- C2Hf3N6Nb5 (Amm2), (001) biaxial strain, ε_∥ = +2%, ε_⊥ = 0: r2SCAN meta-GGA average nearest-neighbor distance 2.218 Å, smallest first-neighbour distance of nitrogen 2.197 Å, longest N bond length in the first coordination shell 2.398 Å
- In8N5P3 (P3m1): PET-OMat-S (machine-learned potential) atomic volume 19.6 Å3/atom
- Si8TaW3 (I4/mmm), +2% axial strain in the [001] direction: DFT (PBE) mean transverse normal strain -0.371 %
- MnPt3 (P4/mmm): SCAN (remark: not the ground state) computed energy gap 0.00 eV
- ordered Cd0.5Zn0.5I2, atomically thin sheet: HSE06 hybrid DFT computed energy gap 3.22 eV
- KCu2Se2 (I4/mmm): DFT (PBEsol) atomic volume 20.7 Å3/atom; vs experimental value: KCu2Se2 (Fmmm): volume = 21.91 Å³/atom (diffraction)
- ordered Sn0.2Si0.8C (R3m): PET-OMAD-S+D3(BJ) (machine-learned potential) VRH shear modulus G 144.9 GPa, Young's modulus E in the Hill approximation 349.8 GPa, single-crystal elastic constant C11 410.6 GPa, single-crystal elastic constant C12 108.7 GPa, single-crystal elastic constant C13 66.44 GPa, single-crystal elastic constant C33 490.8 GPa
- CrGe3La (P63/mmc), (0001)-layered antiferromagnetic order: DFT (PBE) D(E) averaged from about 0.2 eV below to about 0.2 eV above E_F 0.620 states/eV per atom, highest spin magnetic moment among all atomic sites 1.845 μB, energy relative to the FM-initialized state 88.46 meV per Cr atom; vs experimental value: CrGe3La (hexagonal BaNiO3-type, P63/mmc): ordered moment = 1.25 μB (for Cr)
- BiCs2F6Na (Fm-3m), in the unit cell of Cs2CuBiF6: MACE-MPA-0 (machine-learned potential) min. optical phonon freq. at Γ (imag. as negative) 51.49 cm-1
- tetragonal AlPt3 (P4/mbm): DFT (PBEsol) lattice parameter along the a axis 5.452 Å, c-axis length 7.831 Å, mass density 17.47 g/cm3, average nearest-neighbor distance 2.608 Å, shortest interatomic distance involving Pt 2.547 Å; vs experimental value: a = 5.465, c = 7.804 Å (GaPt3 type, powder XRD with LaB6 standard); AlPt3 (phase not stated): density = 17.453 g/cm³ (X-ray)
- kyanite (Al2O5Si), +3% axial strain in the [001] direction: rigid-ion Morse (force field) energy relative to the unstrained structure 6.345 meV per atom, uniaxial stress (tension positive) 7.364 GPa
- Al2As3In (P3m1): RPBE atomic volume 26.1 Å3/atom
- O2Ru (P42/mnm), -1.2% isotropic strain within the (001) plane: r2SCAN meta-GGA lattice parameter along the a axis 4.428 Å, c-axis length 3.140 Å, mass density 7.176 g/cm3, average nearest-neighbor distance 1.920 Å, smallest first-neighbour distance of oxygen 1.920 Å, longest O bond length in the first coordination shell 1.983 Å; vs experimental value: unstrained O2Ru (tetragonal, P42/mnm): a = 4.51, c = 3.11 Å, density = 6970 kg/m³ (298 K)
- C2TaTi (R-3m), +3% isotropic strain within the (0001) plane: DFT (PBE) D(E) averaged from about 0.2 eV below to about 0.2 eV above E_F 0.305 states/eV per atom, average v_F 6.370 10⁵ m/s
- rock salt ClCs (Fm-3m), external pressure of 3 GPa: PET-MAD-S 1.6+D3(BJ) (machine-learned potential) atomic volume 36.4 Å3/atom; vs experimental value: ClCs (Fm-3m) at ambient pressure: volume = 43.24 Å³/atom (diffraction)
- ordered Mo0.5W0.5C (P3m1): DFT (PBEsol) E_form 0.45 eV atom⁻¹
- ordered Al0.5In0.5GaO3 (R3): DFT (PBE) mass density 6.009 g/cm3, average nearest-neighbor distance 1.953 Å, lattice parameter along the a axis 5.143 Å, c-axis length 13.65 Å, average distance from the Al site to its 6 nearest neighbors 1.962 Å
- As2IrZn (R3m): MACE-MPA-0 (machine-learned potential) (remark: without LO-TO splitting) ω_max(Γ) 232 cm-1
- CaIn (I4/mmm): DFT (PBEsol) atomic volume 27.3 Å3/atom
- GeS4Sb2 (I-4m2), external pressure of 0.5 GPa: DFT (PBE) dilatation ΔV/V -0.849 %
- ordered W0.5Mo0.5Se2 (P-6m2), +1.5% isotropic strain within the (0001) plane: DFT-LDA computed minimum direct band gap 1.238 eV; vs experimental value: unstrained W0.5Mo0.5Se2 (alloy, P63/mmc): smallest direct gap = 1.6 eV (80 K, reflectance)
- Mg2SnO4 (Fd-3m), on the lattice of Mg2GeO4: DFT (PBEsol) (remark: without LO-TO splitting) ω_max(Γ) 814 cm-1
- GaN3Sc2 (P-3m1): DFT (PBE) bulk elastic modulus 202 GPa
- Al2Ga3InN6 (Cm), +1.5% isotropic strain within the (001) plane: DFT (PBE) longest In bond length in the first coordination shell 2.187 Å, out-of-plane strain ε_⊥ for the (001) orientation -0.753 %
- CdInAlO4 (R3m), +1.5% biaxial strain in the (0001) plane: DFT-LDA energy relative to the unstrained structure 3.818 meV per atom, avg. in-plane stress (+ = tension) 3.290 GPa
- AlGaInP3 (P3m1): GFN1-xTB (tight binding) VRH shear modulus G 32.91 GPa, Young's modulus E in the Hill approximation 85.47 GPa, single-crystal elastic constant C11 118.0 GPa, single-crystal elastic constant C12 47.51 GPa, single-crystal elastic constant C13 42.83 GPa, single-crystal elastic constant C33 134.4 GPa
- ordered AlP0.5As0.5 (P3m1), +1.5% isotropic strain within the (0001) plane: r2SCAN meta-GGA energy relative to the unstrained structure 5.539 meV per atom, avg. in-plane stress (+ = tension) 2.670 GPa
- CaCeFe2O6 (R32), external pressure of 2 GPa: DFT (PBEsol) atomic volume 10.5 Å3/atom
- Ba2FeO6Sn (Cmmm): DFT (PBE) atomic volume 13.9 Å3/atom
- AgCo2Pd (P-6m2), +1.6% axial strain in the [1-100] direction: DFT (PBE) magnetic moment per atom 0.98 Bohr magnetons per atom
- BiIn3O6 (R3), +2% biaxial strain in the (0001) plane: HSE06 hybrid DFT computed energy gap 2.80 eV
- ordered In0.5Ga0.5P0.5As0.5 (P3m1), -1.2% isotropic strain within the (0001) plane: HSE06 hybrid DFT computed minimum direct band gap 0.718 eV